GGA-PBE run on hexagonal Ag2B3 (space group P63/mmc) finished: volume = 11.8 Å³/atom
CHGNet 0.3.0 (machine-learned potential) run on Ga3AsSb2 (space group P3m1), +2% biaxial strain in the (0001) plane finished: volume = 28.2 Å³/atom
GGA-PBE run on trigonal CGeSn2 (space group P3m1), under uniaxial strain of -1% in the [0001] direction finished: volume = 22.6 Å³/atom
DFT-LDA run on orthorhombic O4SiSn (space group Pmn21), (100) in-plane biaxial strain of -0.75% finished: volume = 9.8 Å³/atom
GGA-PBEsol run on trigonal Cd3Se2Te (space group P3m1) finished: volume = 30.2 Å³/atom
GGA-PBEsol run on tetragonal LaNaO6Ta2 (space group P4/mmm), (110) in-plane biaxial strain of +2% finished: volume = 13.0 Å³/atom
GGA-PBE run on hexagonal AlC3Nb4 (space group P63/mmc) finished: volume = 13.0 Å³/atom
GGA-PBEsol run on rhombohedral Al2Ga3P5 (space group R3m) finished: volume = 20.2 Å³/atom
DFT-LDA run on GeSi3 (space group Pmn21), -0.75% biaxial strain in the (001) plane finished: volume = 19.9 Å³/atom
LAK run on Y2O2Se (space group P-3m1), -2% uniaxial strain along [0001] finished: volume = 17.7 Å³/atom
SevenNet-l3i5 (machine-learned potential) run on Co3Ni5Si8 (space group Pm), -1% uniaxial strain along [001] finished: volume = 12.0 Å³/atom
rigid-ion Morse (force field) run on monoclinic Mg4O7Zn3 (space group C2/m), 48% unlike-species pairs, C2/m ordering finished: volume = 9.3 Å³/atom
PET-OMat-S (machine-learned potential) run on cubic AgMgZn2 (space group Fm-3m) finished: volume = 16.7 Å³/atom
GGA-PBE run on hexagonal MnTe (space group P63/mmc) (remark: doubtful: it relaxed to a cell whose proportions differ from the given one's by over 8%) finished: volume = 22.8 Å³/atom [measured: MnTe (Fm-3m): volume 26.73 Å³/atom (diffraction)]
r2SCAN meta-GGA run on Cu2FeGeSe4 (space group I-42m) finished: volume = 21.6 Å³/atom
GGA-PBEsol run on cubic Ba2HfO6Ti (space group Fm-3m) finished: volume = 13.4 Å³/atom
GFN1-xTB (tight binding) run on B20 CoSi (space group P213) finished: volume = 11.5 Å³/atom
r2SCAN meta-GGA run on PbFCl-type BaFI, under uniaxial strain of -2.25% in the [110] direction (remark: doubtful: it relaxed to a cell whose proportions differ from the given one's by over 8%) finished: volume = 29.3 Å³/atom [measured: unstrained BaFI (P4/nmm): volume 28.74 Å³/atom (diffraction)]
DFT-LDA run on tetragonal FeSe (space group P4/nmm), under uniaxial strain of +3% in the [110] direction (remark: doubtful) finished: volume = 17.3 Å³/atom [measured: unstrained FeSe (P4/nmm): volume 19.66 Å³/atom (295 K, diffraction)]
GGA-PBE run on Sc2InAl2N5 (space group R-3m), +1% uniaxial strain along [0001] finished: volume = 10.8 Å³/atom
GGA-PBEsol run on CaCd2ZnO4 (space group P3m1) finished: volume = 15.4 Å³/atom
GGA-PBE run on Y3ScCu4 (space group Im-3m), +3% biaxial strain in the (001) plane finished: volume = 20.9 Å³/atom
MACE-MPA-0 (machine-learned potential) run on CsCl-type AlSb finished: volume = 22.1 Å³/atom [measured: AlSb (F-43m): volume 28.86 Å³/atom (diffraction)]
GFN1-xTB (tight binding) run on Ga4PAs3 (space group Pc), +1% biaxial strain in the (010) plane finished: volume = 23.9 Å³/atom
GGA-PBEsol run on orthorhombic Ga2HgS4 (space group Ama2) finished: volume = 22.4 Å³/atom [measured: Ga2HgS4 (I-4): volume 22.21 Å³/atom (diffraction)]
rVV10 run on trigonal As3Ga3N4Sb2 (space group P3m1), 2 GPa finished: volume = 17.3 Å³/atom
PBE+D3(BJ) run on 3R-MoS2, 0.5 GPa finished: volume = 17.0 Å³/atom [measured: MoS2 (R3m) at ambient pressure: volume 17.68 Å³/atom (diffraction)]
PW91 run on tetragonal CrFe2Hf (space group P4/mmm), under uniaxial strain of -3.6% in the [001] direction finished: volume = 13.0 Å³/atom
GFN1-xTB (tight binding) run on hexagonal MoS4Zr (space group P-6m2) (remark: doubtful: it relaxed to a cell whose proportions differ from the given one's by over 8%) finished: volume = 19.5 Å³/atom
GFN1-xTB (tight binding) run on tetragonal Si5Sn (space group I-4m2) finished: volume = 23.4 Å³/atom
DFT-LDA run on trigonal C2SiW (space group P3m1), under uniaxial strain of -0.5% in the [11-20] direction finished: volume = 11.3 Å³/atom
PW91 run on tetragonal N2NbZr (space group P4/mmm), (001) in-plane biaxial strain of +3.6% finished: volume = 12.1 Å³/atom